With BEEF-vdW, we obtain for Au₅Mo [Cmmm, No. 65] (remark: not the ground state) a density of states within about 0.2 eV of the Fermi level of 0.609 states/eV per atom, a spin polarisation near the Fermi level of 3.31 % and a largest spin moment on one atom of 2.288 μB.

Calculations on hexagonal FeGe [P6/mmm, No. 191] with r²SCAN+SOC yield a density of states within about 0.2 eV of the Fermi level of 0.525 states/eV per atom, a largest spin moment on one atom of 2.366 μB and a largest orbital moment on one atom, in size of 0.047 μB. Experiment gives it an ordered moment of 1.7 μB (for Fe, roughly).

Calculations on RhFeTi₄ [P4/mmm, No. 123] (-1.5% axial strain along [110] at fixed cross-section) with LDA yield a density of states within about 0.2 eV of the Fermi level of 0.849 states/eV per atom.

Calculations on GaIr₇ [Fm3̄m, No. 225] with r2SCAN yield a density of states within about 0.2 eV of the Fermi level of 0.740 states/eV per atom.

With vdW-DF-C09, we obtain for SrRuO3 [Imma] (+2% biaxial strain in the (010) plane) a density of states within about 0.2 eV of the Fermi level of 0.527 states/eV per atom, a spin polarisation near the Fermi level of -17.14 % and a largest spin moment on one atom of 1.195 μB. Experiment gives unstrained SrRuO3 (perovskite, Pnma) an ordered moment of 1.4 μB (for Ru, neutron diffraction).

With LAK, we obtain for hcp Ru [P63/mmc] (+1.5% uniaxial strain along [11-20], other dimensions held) a density of states within about 0.2 eV of the Fermi level of 0.845 states/eV per atom, a mean Fermi velocity of 6.273 10⁵ m/s, an energy relative to the unstrained cell of 5.235 meV/atom and a uniaxial stress, positive in tension of 7.488 GPa.

With r2SCAN, we obtain for BiNiPbF [P4/nmm, No. 129] (+0.75% uniaxial deformation along [001]) (remark: doubtful: the k-mesh, or the interpolation on it, may be too coarse) a density of states within about 0.2 eV of the Fermi level of 0.590 states/eV per atom.

With LDA, we obtain for Ca2AuZn2 [Immm] a density of states within about 0.2 eV of the Fermi level of 0.597 states/eV per atom.

With HSE06, we obtain for Ga₄AgNi [P4/mmm, No. 123] (-3% uniaxial deformation along [001]) a density of states within about 0.2 eV of the Fermi level of 0.254 states/eV per atom.

With GAM, we obtain for Mo₂Zr₂WC₅ [R3m, No. 160] a density of states within about 0.2 eV of the Fermi level of 0.529 states/eV per atom.

With PBEsol, we obtain for Ti2Cu3Ag3 [Pmm2] (-1.2% biaxial strain in the (001) plane) a density of states within about 0.2 eV of the Fermi level of 0.690 states/eV per atom, an energy relative to the unstrained cell of 3.694 meV/atom and a mean in-plane stress, positive in tension of -2.946 GPa.

With r²SCAN+rVV10, we obtain for AlGa₄N₂As₃ [R3m, No. 160] a density of states within about 0.2 eV of the Fermi level of 0.059 states/eV per atom.

With LDA, we obtain for RuLaGe₃ [I4mm, No. 107] (fixed LaFeGe₃ cell) a density of states within about 0.2 eV of the Fermi level of 0.372 states/eV per atom.

With PBEsol+D3, we obtain for LaAg2Si2 [I4/mmm] a density of states within about 0.2 eV of the Fermi level of 0.264 states/eV per atom.

With MS1, we obtain for FeCo2Ni [P4/mmm] (on the lattice of WCo2Ni) a density of states within about 0.2 eV of the Fermi level of 0.710 states/eV per atom, a mean Fermi velocity of 4.175 10⁵ m/s, a spin polarisation near the Fermi level of -62.18 % and a largest spin moment on one atom of 2.906 μB.

With r2SCAN, we obtain for Ba2Au3Se2Te2 [I4/mmm] a density of states within about 0.2 eV of the Fermi level of 0.210 states/eV per atom.

With PBEsol, we obtain for InSc₂O [R3̄m, No. 166] (under 4.5 GPa) a density of states within about 0.2 eV of the Fermi level of 0.284 states/eV per atom and a mean Fermi velocity of 5.111 10⁵ m/s.

Calculations on Pt3Ni3GeSi2 [I-4m2] with MS0 yield a density of states within about 0.2 eV of the Fermi level of 0.317 states/eV per atom.

Calculations on MoNbS₄ [R3m, No. 160] (+1.5% [112̄0]/[11̄00] shear strain) with GFN1-xTB (tight binding) yield a density of states within about 0.2 eV of the Fermi level of 0.739 states/eV per atom.

With PBEsol+SOC, we obtain for SmCoGa [P4/nmm] a density of states within about 0.2 eV of the Fermi level of 3.431 states/eV per atom, a largest spin moment on one atom of 5.447 μB and a largest orbital moment on one atom, in size of 1.932 μB.

Calculations on 1T-NbS₂ (-0.5% uniaxial deformation along [0001]) with r²SCAN+rVV10 yield a density of states within about 0.2 eV of the Fermi level of 0.595 states/eV per atom and a mean Fermi velocity of 4.569 10⁵ m/s.

Calculations on Zr4Mg [C2/m] with LDA yield a density of states within about 0.2 eV of the Fermi level of 1.149 states/eV per atom.

Calculations on GaNiAuSc [P6₃mc, No. 186] with HSE06 yield a density of states within about 0.2 eV of the Fermi level of 0.333 states/eV per atom.

Calculations on Al₄Pd₅Y [P4/mmm, No. 123] (fixed ScPd₅Al₄ cell) with PBEsol (remark: doubtful) yield a density of states within about 0.2 eV of the Fermi level of 0.374 states/eV per atom.

With PBEsol, we obtain for Bi [Pnma, No. 62] (initial symmetry P21/m) (remark: doubtful: the k-mesh, or the interpolation on it, may be too coarse) a density of states within about 0.2 eV of the Fermi level of 0.448 states/eV per atom and a mean Fermi velocity of 6.068 10⁵ m/s.

With r2SCAN, we obtain for Ba2AuAg3Ge4 [P-4m2] (at 3 GPa) a density of states within about 0.2 eV of the Fermi level of 0.443 states/eV per atom.

Calculations on W₇V₂ [P3̄m1, No. 164] with LDA yield a density of states within about 0.2 eV of the Fermi level of 0.404 states/eV per atom.

Calculations on ordered IrGa₀.₂Al₀.₈ [P4/mmm, No. 123] with PBEsol yield a density of states within about 0.2 eV of the Fermi level of 0.302 states/eV per atom.

With PBEsol, we obtain for Sn4HgSeTe4 [I4mm] a density of states within about 0.2 eV of the Fermi level of 0.293 states/eV per atom.

With vdW-DF, we obtain for Zn₃AuCd₂ [R3̄m, No. 166] (+1% biaxial strain parallel to (0001)) a density of states within about 0.2 eV of the Fermi level of 0.243 states/eV per atom.

Calculations on Ir2CuAl4 [R-3m] (+1% biaxial strain in the (0001) plane) with PBEsol yield a density of states within about 0.2 eV of the Fermi level of 0.248 states/eV per atom, an energy relative to the unstrained cell of 3.128 meV/atom and a mean in-plane stress, positive in tension of 3.515 GPa.

Calculations on eta-InCu₂ [P6₃/mmc, No. 194] with MS-B86bl yield a density of states within about 0.2 eV of the Fermi level of 0.169 states/eV per atom.